Calculated properties

Tl3SbTe3 [P1] was studied in HSE06 hybrid DFT, where its calculated least direct gap equals 1.13 eV.
monoclinic BaBeAlI7 [P21] was studied in HSE06 hybrid DFT, where its calculated band gap equals 3.71 eV.
monoclinic Zn6SiO8 [Cm] was studied in HSE06 hybrid DFT, where its formation energy equals -1.69 eV/atom.
6H-lead iodide was studied in r²SCAN+rVV10, where its hole mass in the heaviest direction equals 1.38 mₑ, its holes' distance to the next band at their edge equals 0.48 eV, its electrons' least distance to the next band, among the states near their edge equals 0.01 eV, its holes' least distance to the next band, among the states near their edge equals 0.08 eV, its mean mass of the heavier carrier equals 1.15 mₑ and its ratio of the heavier carrier's mean mass to the lighter one's equals 2.96.
tetragonal Li2ZnIn2 [I41/amd] was studied in r2SCAN meta-GGA, where its density equals 5.11 g/cm³, its energy above competing phases equals 51 meV/atom, its cohesive energy equals 2.15 eV/atom and its states at Fermi level equals 0.31 per eV per atom.
Within r2SCAN meta-GGA, tetragonal Zn2GeSe4 [I-42m] is found to have an electron effective mass of 0.49 m_e.
rhombohedral BaAl2Ge2O8 [R-3] was studied in r2SCAN meta-GGA, where its density equals 4.61 g/cm³, its energy above competing phases equals 17 meV/atom and its cohesive energy equals 5.73 eV/atom.
orthorhombic Na2BeSe2 [Ibam] was studied in r²SCAN+rVV10, where its volume equals 20.7 Å³/atom.
Within r2SCAN meta-GGA, monoclinic HgTe2O5 [P21] is found to have a volume of 16.5 Å³/atom.
Within r2SCAN meta-GGA, orthorhombic AlSnF5 [Immm] (remark: without LO-TO splitting) is found to have a highest zone-center phonon of 607 cm-1.
hexagonal KPd3P4 [P6/mmm] was studied in r2SCAN meta-GGA, where its volume equals 22.1 Å³/atom.
CrOBr [Pmmn] was studied in r²SCAN+U+rVV10, where its density equals 4.71 g/cm³ and its energy above competing phases equals 59 meV/atom.
Within the Bethe-Salpeter equation (on r²SCAN's bands), orthorhombic K2S2O3 [Pnma] (gap: G0W0) is found to have a binding energy of the lowest singlet exciton by the Bethe-Salpeter equation of 2.331 eV, a separation of the lowest singlet from the first that isn't dark of 1 meV and a height of the lowest singlet exciton above the lowest triplet of 810.7 meV.
tetragonal Ca2Mn4As3P [P4mm] was studied in r²SCAN+rVV10, where its hole mass in the heaviest direction equals 2.09 mₑ, its holes' distance to the next band at their edge equals 0.38 eV, its electrons' least distance to the next band, among the states near their edge equals 0.04 eV, its holes' least distance to the next band, among the states near their edge equals 0.21 eV, its distance from the electrons' edge to the other spin's equals 0.00 eV and its distance from the holes' edge to the other spin's equals 0.00 eV.
Within r2SCAN meta-GGA, PtAu2Al6 [Immm] is found to have a ratio of the second-greatest to the greatest of the three principal plasma energies of 0.98.
monoclinic KTlWO4 [C2/m] was studied in r²SCAN+rVV10, where its formation energy equals -2.07 eV/atom.
rhombohedral Li6CaPb2O6 [R-3] was studied in r²SCAN, averaged at 300 K, where its mean hole mass equals 5.17 mₑ.
rhombohedral KH3Cl4 [R3m] was studied in r²SCAN+rVV10, where its magnetic moment equals 0.00 μB/atom.
hexagonal scandium monosulfide (ScS) [P63/mmc] was studied in r2SCAN meta-GGA, where its volume equals 17.8 Å³/atom. Experiment gives ScS (Fm-3m) a volume of 17.23 Å³/atom (diffraction).
Within r²SCAN+rVV10, RbAu5 [P6/mmm] is found to have a calculated band gap of 0.00 eV.
rhombohedral Ba9Ca3La4Sb12 [R3] was studied in r²SCAN+rVV10, where its volume equals 36.9 Å³/atom.
Within r2SCAN meta-GGA, trigonal TlTiSbO6 [P312] is found to have an electronic permittivity of 5.48, a lowest optical vibration at Γ of 86 cm⁻¹, a highest vibration at Γ, with the longitudinal shift of 706 cm⁻¹ and a mean frequency of the polar vibrations of 141 cm⁻¹.
Within HSE06 hybrid DFT, tetragonal Cu3GaTe2I2 [P-4m2] is found to have a volume of 28.0 Å³/atom.
NiHfS2 [P3m1] was studied in r2SCAN meta-GGA, where its static dielectric constant equals 26.9.